Simulation summary

r²SCAN gives PtN2 (Pa-3) (+1% uniaxial strain along [001]) a strain energy of 2.096 meV per atom and a longitudinal stress in uniaxial tension (+) or compression (−) of 7.097 GPa.
MS-PBEl predicts that Sn2IrMg (Cmcm, #63) ([001] axis strained uniaxially by -1.5%) has a density of states within about 0.2 eV of the Fermi energy of 0.284 states/eV per atom.
r²SCAN predicts that Al4GaMn5 (P4/mmm, #123) has a total magnetic moment per atom of 1.61 μ_B/atom.
PET-OMAD-S+D3(BJ) (machine-learned potential) gives CuAuK2Se2 (C2/m, #12) a mean atomic volume of 27.8 A^3/atom.
r²SCAN+D3(BJ) gives P4SeO7 (P-1, #2) a calculated VBM–CBM gap of 3.88 eV.
MACE-MPA-0 (machine-learned potential) predicts that Au8Mg (I4/mmm, #139) has a mean atomic volume of 18.0 A^3/atom.
TASK predicts that W3VS7Te (P3m1, #156) has a density of states within about 0.4 eV of the Fermi energy of 0.090 states/eV per atom, a degree of spin polarisation around EF of 15.44 % and a maximum local spin moment of 1.270 μB.
HSE06 gives Al4IrRh3 (P4/mmm, #123) ((110) in-plane biaxial strain of -1%) a density of states within about 0.2 eV of the Fermi energy of 0.165 states/eV per atom, a strain energy of 3.664 meV per atom and an average of the two in-plane principal stresses (tension taken as positive) of -4.593 GPa.
HSE06 predicts that Al4CoSc2Ge2 (I4/mmm, #139) ((100) in-plane biaxial strain of -3.6%) has a density of states within about 0.2 eV of the Fermi energy of 0.200 states/eV per atom, a strain energy of 36.17 meV per atom and an average of the two in-plane principal stresses (tension taken as positive) of -10.39 GPa.
PBEsol predicts that Ir4TaCa2Si3 (P-4m2, #115) has a stiffness matrix element C33 of 258.2 GPa, a stiffness matrix element C44 of 62.17 GPa, a ν (Hill average) of 0.330, an isotropic aggregate VP of 4.800 km/s, a transverse wave speed cT in a polycrystalline solid of 2.418 km/s and an elastic-constant Debye temperature TD of 312.4 K.
PET-OMat-S (machine-learned potential) predicts that NiMo2 (I4/mcm, #140) has a formation energy of 0.07 eV atom⁻¹.
r²SCAN gives Au5Hf3 (P4/mmm, #123) (same cell size and shape as Ti3Au5) an average nearest-neighbor distance ⟨dNN⟩ of 2.810 Å and a mean distance d_avg of the 10 nearest atoms from the Hf site of 2.844 Å.
TASK gives Mg8SeTe7 (Fmm2, #42) ((100) in-plane biaxial strain of +0.75%) (remark: doubtful) a CBM effective mass of 0.34 m₀.
LDA predicts that Ni2Pt2Ge3Si (Pm, #6) (remark: doubtful: it includes the strain energy of another functional's geometry) has a formation energy of -0.49 eV atom⁻¹.
r²SCAN+D4 gives Bi2Hg3S2Cl8 (C2/m, #12) a harmonic mean of the directional hole effective masses of 1.598 m₀.
r²SCAN gives NiIr7 (Fm-3m, #225) a formation energy of 0.02 eV atom⁻¹.
MACE-MPA-0 (machine-learned potential) predicts that Al3Cu2IrMn3 (P-62m, #189) (at 12 GPa) has a mean atomic volume of 12.8 A^3/atom.
r²SCAN gives UPd4Sn (F-43m) a density of states within about 0.2 eV of the Fermi energy of 1.317 states/eV per atom, a degree of spin polarisation around EF of 42.00 % and a maximum local spin moment of 2.293 μB.
PBEsol gives CuPt7 (Fm-3m, #225) (at 10 GPa) a mean atomic volume of 14.1 A^3/atom. In the lab, CuPt7 (Fm-3m) at ambient pressure shows a volume of 14.77 Å³/atom (diffraction).
r²SCAN gives Cd2Pd5Mg (I4/mmm, #139) a density of states within about 0.2 eV of the Fermi energy of 0.218 states/eV per atom, a polycrystalline shear modulus in the Voigt-Reuss-Hill approximation of 40.08 GPa, an E_VRH of 109.4 GPa, a stiffness matrix element C11 of 198.1 GPa, a stiffness matrix element C12 of 74.89 GPa and a stiffness matrix element C13 of 130.1 GPa.
r²SCAN gives CmPd3 (Pm-3m, #221) a mean atomic volume of 17.7 A^3/atom.
HSE06 predicts that Ta2O5 (Pmma) has a calculated smallest valence-to-conduction band gap at the same k-point of 4.031 eV. Experiment gives Ta2O5 (Amm2) a band gap of 4.0 eV (powder, diffuse reflectance).
HSE06 predicts that PbMo3Nb3Ge (R3, #146) ([0001] axis strained uniaxially by +3%) has a density of states within about 0.2 eV of the Fermi energy of 0.327 states/eV per atom, a strain energy of 10.42 meV per atom and a longitudinal stress in uniaxial tension (+) or compression (−) of 6.600 GPa.
PET-OMat-S (machine-learned potential) gives Sr2N2S (C2/c, #15) a polycrystalline shear modulus in the Voigt-Reuss-Hill approximation of 26.27 GPa, an E_VRH of 66.36 GPa, a frequency of the highest optical mode at Γ in the computed cell of 1510 cm-1, a ν (Hill average) of 0.263, an isotropic aggregate VP of 4.690 km/s and a transverse wave speed cT in a polycrystalline solid of 2.660 km/s.